First-principles data

Cu3AsSe4 [I-42m], -1.5% uniaxial strain along [001] | DFT-PBEsol | mean atomic volume 21.0 A^3/atom
Sb4Ga3BN8 [Pm] | PET-OMat-S (machine-learned potential) | mean atomic volume 15.9 A^3/atom
hexagonal ZnTe [P6_3mc], +1.6% (0001) biaxial strain | PET-OMat-S (machine-learned potential) | mean atomic volume 30.3 A^3/atom [observed: unstrained ZnTe (P63mc): volume = 27.59 Å³/atom (diffraction)]
Si7C [P3m1], +1.6% uniaxial strain along [11-20] | GFN1-xTB (tight binding) | mean atomic volume 19.4 A^3/atom
Ti2CSe2 [I4/mmm], at 6 GPa | PBEsol+D3(BJ)-ATM | mean atomic volume 15.8 A^3/atom
W2MoO9 (tungsten molybdenum oxide) [Cmmm], +2% (001) biaxial strain | PET-MAD-S 1.6 (machine-learned potential) | mean atomic volume 15.5 A^3/atom
Chevrel-phase Mo6PbS8, +1.5% (0001) biaxial strain | DFT-PBEsol | mean atomic volume 18.6 A^3/atom [observed: unstrained Mo6PbS8 (R-3): volume = 18.63 Å³/atom (diffraction)]
In2GaP2Bi [P3m1], -1% (0001) biaxial strain | DFT-r2SCAN | mean atomic volume 27.2 A^3/atom
ordered InP0.25As0.5Sb0.25 [Pm], uniaxially strained by -3% along [010] | MACE-MPA-0 (machine-learned potential) | mean atomic volume 30.0 A^3/atom
TiSi2O6 [C2] | SevenNet-l3i5 (machine-learned potential) | mean atomic volume 15.5 A^3/atom
CdIn4As4S [R3m] | DFT-PBE | mean atomic volume 29.0 A^3/atom
Be2NiAgAl2 [Pm], at 12 GPa | DFT-PBE | mean atomic volume 12.1 A^3/atom
ordered InSe0.25S0.75 [P-3m1], ordered P-3m1 structure with 0% unlike-atom pairs | MACE-MPA-0+D3(BJ) (machine-learned potential) | mean atomic volume 28.0 A^3/atom
NbSi6C7 [R3m] | DFT-PBE | mean atomic volume 11.0 A^3/atom
Bi3As5 (bismuth arsenide) [R3m], at 1 GPa | DFT-PBEsol | mean atomic volume 25.6 A^3/atom
HfTa2C3 (hafnium tantalum carbide) [Immm] | PET-OMAD-S (machine-learned potential) | mean atomic volume 11.3 A^3/atom